wurtzite AlSb (P63mc) was studied in LDA, where its elastic stiffness constant C33 equals 116.8 GPa and its elastic stiffness constant C44 equals 23.70 GPa.
Within GGA-PBE, wurtzite CdSe (P63mc) is found to have an elastic stiffness constant C33 of 74.99 GPa, an elastic stiffness constant C44 of 12.87 GPa, a Poisson's ratio (Voigt–Reuss–Hill average) of 0.352, a longitudinal acoustic velocity (polycrystalline average) of 3.486 km s⁻¹, a polycrystalline shear wave velocity of 1.666 km s⁻¹ and a Debye temperature ΘD from the average sound velocity of 180.4 K. In experiments on it, the C33 is 81.7 GPa, the C44 is 13.4 GPa, the Poisson's ratio is 0.37, the longitudinal speed of sound is 3.86 km/s (single crystal, 300 K, piezoelectrically active mode), the transverse speed of sound is 1.54 km/s (300 K) and the Debye temperature is 181 K.
Within GGA-PBEsol, FeNiSi4 (P4/mmm) is found to have an elastic stiffness constant C33 of 240.0 GPa, an elastic stiffness constant C44 of 91.95 GPa, a Poisson's ratio (Voigt–Reuss–Hill average) of 0.340, a longitudinal acoustic velocity (polycrystalline average) of 7.416 km s⁻¹, a polycrystalline shear wave velocity of 3.652 km s⁻¹ and a Debye temperature ΘD from the average sound velocity of 522.8 K.
Ga3P2Sb (P3m1) was studied in GGA-PBEsol, where its elastic stiffness constant C33 equals 147.5 GPa, its elastic stiffness constant C44 equals 36.66 GPa, its Poisson's ratio (Voigt–Reuss–Hill average) equals 0.253, its empirical-model Hv equals 6.200 GPa, its longitudinal acoustic velocity (polycrystalline average) equals 5.098 km s⁻¹ and its polycrystalline shear wave velocity equals 2.931 km s⁻¹.
Within GGA-PBE, Se (selenium) (P3121) (remark: doubtful: it relaxed to a cell whose proportions differ from the given one's by over 8%) is found to have an elastic stiffness constant C33 of 70.93 GPa, an elastic stiffness constant C44 of 12.18 GPa, a Poisson's ratio (Voigt–Reuss–Hill average) of 0.223, a longitudinal acoustic velocity (polycrystalline average) of 2.031 km s⁻¹, a polycrystalline shear wave velocity of 1.212 km s⁻¹ and a Debye temperature ΘD from the average sound velocity of 129.3 K. Experimentally, it has a C33 of 74.1 GPa (hexagonal, single crystal, 300 K), a C44 of 14.9 GPa (hexagonal, single crystal, 300 K), a Poisson's ratio of 0.27 (from measured elastic constants, ultrasonic), a longitudinal speed of sound of 3350 m/s (293 K) and a Debye temperature of 152 K (calorimetric, limit T to 0 K). Experimentally, Se (amorphous) has a transverse speed of sound of 0.96 km/s (290 K).
Within GGA-PBEsol, Zn2HgSeTe2 (I-4m2) is found to have an elastic stiffness constant C33 of 66.80 GPa, an elastic stiffness constant C44 of 27.82 GPa, a Poisson's ratio (Voigt–Reuss–Hill average) of 0.324, a longitudinal acoustic velocity (polycrystalline average) of 3.460 km s⁻¹, a polycrystalline shear wave velocity of 1.767 km s⁻¹ and a Debye temperature ΘD from the average sound velocity of 194.0 K.
Within GGA-PBE, hcp rubidium is found to have an elastic stiffness constant C33 of 5.19 GPa and an elastic stiffness constant C44 of 0.80 GPa.
SrAlGeH (P3m1) was studied in GGA-PBEsol, where its elastic stiffness constant C33 equals 60.31 GPa, its elastic stiffness constant C44 equals 42.51 GPa, its Poisson's ratio (Voigt–Reuss–Hill average) equals 0.186, its longitudinal acoustic velocity (polycrystalline average) equals 5.105 km s⁻¹, its polycrystalline shear wave velocity equals 3.170 km s⁻¹ and its Debye temperature ΘD from the average sound velocity equals 390.7 K.
Li5MoNAs2 (P4/mmm) was studied in r²SCAN, where its elastic stiffness constant C33 equals 288.4 GPa, its elastic stiffness constant C44 equals 57.11 GPa, its Poisson's ratio (Voigt–Reuss–Hill average) equals 0.221, its longitudinal acoustic velocity (polycrystalline average) equals 6.025 km s⁻¹, its polycrystalline shear wave velocity equals 3.604 km s⁻¹ and its Debye temperature ΘD from the average sound velocity equals 498.6 K.
Within GGA-PBEsol, W2MoN3 (P-6m2) is found to have an elastic stiffness constant C33 of 726.2 GPa and an elastic stiffness constant C44 of 109.7 GPa.
Mg2AsH (P4/mmm) was studied in GGA-PBE, where its elastic stiffness constant C33 equals 145.6 GPa, its elastic stiffness constant C44 equals 24.51 GPa, its Poisson's ratio (Voigt–Reuss–Hill average) equals 0.226, its longitudinal acoustic velocity (polycrystalline average) equals 5.996 km s⁻¹, its polycrystalline shear wave velocity equals 3.567 km s⁻¹ and its Debye temperature ΘD from the average sound velocity equals 458.3 K.
Within GGA-PBE, KI (potassium iodide) (P63/mmc) (at 1 GPa) is found to have an elastic stiffness constant C33 of 26.58 GPa and an elastic stiffness constant C44 of 10.32 GPa.
Within GGA-PBEsol, PbAl2ZrO6 (P4/mmm) is found to have an elastic stiffness constant C33 of 347.1 GPa, an elastic stiffness constant C44 of 137.0 GPa, a Poisson's ratio (Voigt–Reuss–Hill average) of 0.240, a longitudinal acoustic velocity (polycrystalline average) of 7.182 km s⁻¹, a polycrystalline shear wave velocity of 4.198 km s⁻¹ and a Debye temperature ΘD from the average sound velocity of 640.5 K.
Within GGA-PBE, MgCl2 (magnesium chloride) (I-42d) is found to have an elastic stiffness constant C33 of 8.95 GPa, an elastic stiffness constant C44 of 3.62 GPa, a Poisson's ratio (Voigt–Reuss–Hill average) of 0.233, a longitudinal acoustic velocity (polycrystalline average) of 2.183 km s⁻¹, a polycrystalline shear wave velocity of 1.288 km s⁻¹ and a Debye temperature ΘD from the average sound velocity of 132.3 K.
Within GGA-PBE, ordered Sn1.5Ge0.5C (I-4m2) is found to have an elastic stiffness constant C33 of 120.2 GPa and an elastic stiffness constant C44 of 58.12 GPa.
Within r²SCAN, geikielite (magnesium titanate) is found to have an elastic stiffness constant C33 of 283.1 GPa, an elastic stiffness constant C44 of 85.72 GPa, a Poisson's ratio (Voigt–Reuss–Hill average) of 0.274, a longitudinal acoustic velocity (polycrystalline average) of 8.854 km s⁻¹, a polycrystalline shear wave velocity of 4.940 km s⁻¹ and a Debye temperature ΘD from the average sound velocity of 754.3 K. In experiments on it, the longitudinal speed of sound is 8.38 km/s (ilmenite structure, polycrystal), the transverse speed of sound is 4.49 km/s (ilmenite structure, polycrystal) and the Debye temperature is 687 K (from elastic constants, from the density and sound velocities measured by Liebermann).
Within GGA-PBEsol, LaLuO3 (lanthanum lutetium oxide) (P3m1) is found to have an elastic stiffness constant C33 of 158.7 GPa, an elastic stiffness constant C44 of 73.47 GPa, a Poisson's ratio (Voigt–Reuss–Hill average) of 0.397, a longitudinal acoustic velocity (polycrystalline average) of 4.565 km s⁻¹, a polycrystalline shear wave velocity of 1.885 km s⁻¹ and a Debye temperature ΘD from the average sound velocity of 262.8 K.
Within PBE+D3(BJ), BP (boron phosphide) (R-3m) is found to have an elastic stiffness constant C33 of 415.5 GPa and an elastic stiffness constant C44 of 145.1 GPa.
MoSn2 (P6222) was studied in r²SCAN, where its elastic stiffness constant C33 equals 272.7 GPa, its elastic stiffness constant C44 equals 77.44 GPa, its Poisson's ratio (Voigt–Reuss–Hill average) equals 0.252, its longitudinal acoustic velocity (polycrystalline average) equals 5.071 km s⁻¹, its polycrystalline shear wave velocity equals 2.921 km s⁻¹ and its Debye temperature ΘD from the average sound velocity equals 359.0 K.
NiClI (R3m) was studied in LDA, where its elastic stiffness constant C33 equals 43.83 GPa and its elastic stiffness constant C44 equals 10.87 GPa.
wurtzite gallium nitride (P63mc) was studied in GGA-PBEsol, where its elastic stiffness constant C33 equals 383.4 GPa, its elastic stiffness constant C44 equals 92.10 GPa, its Poisson's ratio (Voigt–Reuss–Hill average) equals 0.259, its empirical-model Hv equals 16.34 GPa, its longitudinal acoustic velocity (polycrystalline average) equals 7.372 km s⁻¹ and its polycrystalline shear wave velocity equals 4.205 km s⁻¹. In experiments on GaN (P63mc), the C33 is 398 GPa (wurtzite), the C44 is 105 GPa (wurtzite, single crystal, bulk), the Poisson's ratio is 0.23 (biaxial strain, survey of literature data, x-ray lattice strain), the microindentation hardness is 12 GPa (300 K), the longitudinal speed of sound is 7.799 km/s (single crystal, average of measured single-crystal elastic constants) and the transverse speed of sound is 4.44 km/s (from the single-crystal elastic constants).
MgBr2 (magnesium bromide) (R-3m) was studied in PBE+D3(BJ), where its elastic stiffness constant C33 equals 23.86 GPa, its elastic stiffness constant C44 equals 4.87 GPa and its Poisson's ratio (Voigt–Reuss–Hill average) equals 0.268.
Within optB88-vdW, 1T-platinum disulfide (on the lattice of PtSe2) is found to have an elastic stiffness constant C33 of 3.88 GPa and an elastic stiffness constant C44 of 14.19 GPa.
Within GGA-PBE, Ge3C (P63mc) is found to have an elastic stiffness constant C33 of 210.0 GPa, an elastic stiffness constant C44 of 49.80 GPa, a Poisson's ratio (Voigt–Reuss–Hill average) of 0.250, an empirical-model Hv of 7.642 GPa, a longitudinal acoustic velocity (polycrystalline average) of 5.330 km s⁻¹ and a polycrystalline shear wave velocity of 3.078 km s⁻¹.
Within GGA-PBE, LaYGa2O6 (P-3m1) is found to have an elastic stiffness constant C33 of 216.3 GPa, an elastic stiffness constant C44 of 91.05 GPa, a Poisson's ratio (Voigt–Reuss–Hill average) of 0.329, a longitudinal acoustic velocity (polycrystalline average) of 6.261 km s⁻¹, a polycrystalline shear wave velocity of 3.163 km s⁻¹ and a Debye temperature ΘD from the average sound velocity of 442.4 K.
Within GGA-PBE, ScIn2AlO6 (P-6m2) is found to have an elastic stiffness constant C33 of 261.1 GPa, an elastic stiffness constant C44 of 78.03 GPa, a Poisson's ratio (Voigt–Reuss–Hill average) of 0.317, a longitudinal acoustic velocity (polycrystalline average) of 6.888 km s⁻¹, a polycrystalline shear wave velocity of 3.568 km s⁻¹ and a Debye temperature ΘD from the average sound velocity of 516.1 K.
4H-copper (P63/mmc) was studied in GGA-PBEsol, where its elastic stiffness constant C33 equals 285.7 GPa and its elastic stiffness constant C44 equals 46.07 GPa.
wurtzite aluminum phosphide (P63mc) was studied in GGA-PBE, where its elastic stiffness constant C33 equals 168.9 GPa and its elastic stiffness constant C44 equals 37.59 GPa.
Within GGA-PBEsol, BaSr2Ti3O9 (P-3m1) is found to have an elastic stiffness constant C33 of 338.8 GPa, an elastic stiffness constant C44 of 114.5 GPa, a Poisson's ratio (Voigt–Reuss–Hill average) of 0.238, a longitudinal acoustic velocity (polycrystalline average) of 7.835 km s⁻¹, a polycrystalline shear wave velocity of 4.593 km s⁻¹ and a Debye temperature ΘD from the average sound velocity of 661.0 K.
wurtzite zinc selenide was studied in LDA, where its elastic stiffness constant C33 equals 128.5 GPa and its elastic stiffness constant C44 equals 23.70 GPa.
3R-WS2 (R3m) was studied in GFN1-xTB (tight binding), where its elastic stiffness constant C33 equals 75.74 GPa, its elastic stiffness constant C44 equals 14.48 GPa and its Poisson's ratio (Voigt–Reuss–Hill average) equals 0.243.
Within r²SCAN, CaAl2Si2-type BaCd2As2 (P-3m1) is found to have an elastic stiffness constant C33 of 87.25 GPa, an elastic stiffness constant C44 of 26.47 GPa, a Poisson's ratio (Voigt–Reuss–Hill average) of 0.253, a longitudinal acoustic velocity (polycrystalline average) of 3.829 km s⁻¹, a polycrystalline shear wave velocity of 2.203 km s⁻¹ and a Debye temperature ΘD from the average sound velocity of 240.8 K.